How well do first-principles methods describe Pt3Bi2Se2 (I213)?

Lattice constant a
- experiment: 8.493 Å (powder X-ray diffraction)
- calculated, PBE: 8.667 Å
- calculated, r2SCAN: 8.608 Å